Simulation summary

CaCO3 (Pnma), on the lattice of PbCO3 / GLLB-SC / hole effective mass (harmonic mean over directions): 3.064 mₑ
BaCdS2 (R-3m), at 6 GPa / PET-OMAD-S (machine-learned potential) / volume: 22.9 Å3/atom; vs experiment: BaCdS2 (Pnma) at ambient pressure: volume 26.38 Å³/atom (diffraction)
high quartz (silica), +3% biaxial strain parallel to (0001) / Tersoff (force field) / volume: 14.6 Å3/atom; vs experiment: unstrained SiO2 (P6222): volume 13.23 Å³/atom (diffraction)
monoclinic Si₅Ge₇ (Cm) / PBEsol / volume: 21.5 Å3/atom
RbAg4In6 (P-6m2), at 4 GPa / SCAN / DOS within ~0.4 eV of EF: 0.288 states/eV per atom
cubic PbTlLi₂ (Fm3̄m) / PET-OMat-S (machine-learned potential) / bulk modulus K: 31 GPa
trigonal ScInAg₂O₄ (P3̄m1) / SCAN / calculated energy band gap: 1.18 eV
tetragonal LaCuOS (lanthanum copper oxysulfide) (P4/nmm) / PBEsol (remark: without LO-TO splitting) / highest-frequency Γ mode without LO–TO splitting: 464 cm⁻¹
Mg2Ag3In3 (P-6m2), -1.2% biaxial strain in the (0001) plane / LDA / volume: 18.8 Å3/atom
4H-germanium / r²SCAN / volume: 22.9 Å3/atom; vs experiment: Ge (Fd-3m): volume 22.63 Å³/atom (diffraction)
tetragonal Li₂AuAsTe₄ (P4̄2m) / PBE (remark: doubtful: it includes the strain energy of another functional's geometry) / E_f: -0.27 eV per atom
VB2 (P6/mmm), on the lattice of TaB2 / PBEsol / DOS within ~0.2 eV of EF: 0.570 states/eV per atom / mean Fermi speed: 3.855 10⁵ m/s / Voigt–Reuss–Hill shear modulus: 150.8 GPa / Hill-averaged Young's modulus: 337.1 GPa / c11: 458.3 GPa / c12: 43.78 GPa; vs experiment: unstrained VB2 (P6/mmm): Young's modulus 510 GPa
ScAlO3 (R3m), +1% uniaxial strain along [11-20] / rev-vdW-DF2 / calculated Eg^dir: 4.402 eV
monoclinic WPbSe₄ (P2/m) / vdW-DF-cx / E_f: -0.24 eV per atom
CaAgAs (P63/mmc) / PBEsol / lowest optical-branch frequency at the BZ center (negative for an imaginary mode): -45.07 cm⁻¹
orthorhombic Hf₂CaSrO₆ (Amm2) / SevenNet-0 (machine-learned potential) / bulk modulus K: 127 GPa